Simulation summary

| Formula | Space group | Case | Functional | Remark | Result | observed |
|---|---|---|---|---|---|---|
| Mg₃ZnO₄ (112̄0) surface | R3̄m | 6.0 Å thick layer | DFT-LDA | - | ionisation energy 5.1 eV | - |
| zinc-blende ZnO (1 1 0) surface | - | 4.9 Å thick layer | RPBE | - | ionisation energy 5.7 eV | ZnO (P63mc): ionisation energy = 7.82 eV (photothreshold) |
| CoCu₂ (1 1 0) surface | C2/m | 4.7 Å thick layer | DFT (PBEsol) | - | average nearest-neighbour interatomic distance 2.352 Å; geometric slab thickness excluding atomic radii 3.677 Å; minimum atomic pair distance r_min 2.230 Å | - |
| ZnSe (zinc selenide) | I4̄m2 | - | BLYP | - | V/N 25 Å³/atom | ZnSe (F-43m): volume = 22.76 Å³/atom (diffraction) |
| Li3FeN2 | C2/c | - | vdW-DF-cx | - | density of states N(E) averaged over approximately EF ± 0.4 eV 0.386 states/eV per atom; spin polarization P close to the Fermi level -27.16 %; max. atomic spin moment ms 0.512 μ_B | - |
| ScBiFe2O6 | R3 | neutral Bi vacancy, 40-atom cell, from the pure elements | DFT (PBE) | - | defect formation energy 2.7 eV | - |
| MoP₄ (molybdenum tetraphosphide) | C2/c | - | DFT (PBEsol) | - | minimum atomic pair distance r_min 2.194 Å | - |
| Ga3Al3PSb5 | P3m1 | neutral Sb vacancy (site 1 of 5), 36-atom cell | DFT-LDA | - | mean outward NN displacement Δr around the defect -0.574 Å; maximum displacement of a host atom from its unrelaxed position 0.985 Å | - |
| Sc5AlN6 | P2/m | Mg substituting for Sc (site 3 of 3), 20% Mg | DFT (PBEsol) | - | unit-cell parameter a 5.394 Å; length of lattice vector b 3.111 Å; c 7.621 Å; average distance from the dopant site to its 6 nearest neighbors 2.266 Å; relative change in volume per atom -0.860 % | - |
| MgTiO₃ (magnesium titanate) | - | neutral titanium on the magnesium site in a sheet, 30-site supercell | DFT (PBEsol) | doubtful | vacuum work function 2.4 eV | - |
| Ga₄SbAs₃ | P4̄3m | - | PET-OMat-S (machine-learned potential) | - | V/N 25 Å³/atom | - |
| wurtzite gallium nitride (101̄0) surface | - | 5.5 Å thick layer | DFT-LDA | - | calculated band gap Eg 1.9 eV | bulk GaN (hexagonal, P63mc): band gap = 3.36 eV (300 K) |
| BiSb3Se2Te4 | Pm | - | PBE+D3(BJ) | - | E_form -0.2 eV per atom | - |
| Cd₂PI (112̄0) surface | P3m1 | 6.5 Å thick layer | PBE0@PBE | - | calculated band gap Eg 3.0 eV | - |
| Mg₄Se₃Te (0 1 0) surface | Cm | 4.3 Å thick layer | DFT (PBEsol) | - | calculated band gap Eg 3.0 eV | - |
| N-melilite La₂Si₃N₄O₃ (1 0 0) surface | - | 3.9 Å thick layer | HSE03 | - | calculated minimum direct energy gap 3.504 eV | - |
| MnSb₂F₁₂ | P1̄ | two-dimensional structure, 2L | DFT-LDA | - | average electron effective mass 0.73 mₑ | - |
| Sr₂HfTiO₆ | Fm3̄m | - | SevenNet-0 (machine-learned potential) | - | bulk modulus K 169 GPa | - |
| GeSi₂N₄ | Cc | neutral silicon self-interstitial, 28-atom supercell, referenced to the pure elements | PET-OMat-S+D3(BJ) (machine-learned potential) | - | defect formation energy 7.5 eV | - |
| zinc-blende gallium antimonide (1 1 0) surface | - | 11.0 Å thick layer | DFT (r2SCAN) | - | specific surface energy 0.6 J m⁻² | - |
| GaAlPSb | R3m | (11-20) surface, 8.3 Å film | rSCAN | - | CBM depth below vacuum 4.1 eV | - |
| AuGaTe2 | R3m | (11-20) surface, 8.9 Å film | DFT (PBEsol) | - | CBM depth below vacuum 4.4 eV | - |
| LiMnO₂ (lithium manganese(III) oxide) | P2/c | - | DFT (PBE) | - | unit-cell parameter a 2.798 Å; length of lattice vector b 5.733 Å; c 5.462 Å | - |
| YScAl₂O₆ | R3 | - | SevenNet-l3i5 (machine-learned potential) | - | bulk modulus K 175 GPa | - |
| tetragonal hafnium oxide (1 0 0) surface | - | 9.0 Å thick layer | PW91 | - | ionisation energy 5.1 eV | - |
| AlP (aluminum phosphide) | R3̄m | (0001) facet, 6.6 Å thick layer | DFT (PBE) | - | CBM depth below vacuum 3.4 eV | - |
| CoNi (101̄0) surface | R3̄m | 3.5 Å thick layer | SevenNet-l3i5 (machine-learned potential) | - | specific surface energy 2.2 J m⁻² | - |
| NbMo | Cmmm | (100) surface, 8.1 Å film | DFT (PBE) | - | average nearest-neighbour interatomic distance 2.683 Å; geometric slab thickness excluding atomic radii 6.338 Å; minimum atomic pair distance r_min 2.621 Å | - |
| SiGe₃N₄O₂ | P1 | - | B3LYP | - | calculated band gap Eg 5.1 eV | - |
| rock-salt zirconium nitride (1 1 0) surface | - | 11.3 Å thick layer | AM05 | doubtful: it includes the strain energy of another functional's geometry | specific surface energy 2.9 J m⁻² | - |
| TaNb₃N₄ | Imm2 | neutral niobium vacancy (site 1 of 2), 32-atom supercell, referenced to the pure elements | PET-OMAD-S (machine-learned potential) | - | defect formation energy 1.5 eV | - |
| Ba₃TiMoO₈ | R3m | neutral barium vacancy (10-fold site), 26-site supercell | DFT (PBE) | doubtful: the moment doesn't fit the electron count, so bands are partly filled on this k-mesh | net μ_spin per cell 0.839 μ_B; max. atomic spin moment ms 0.276 μ_B | - |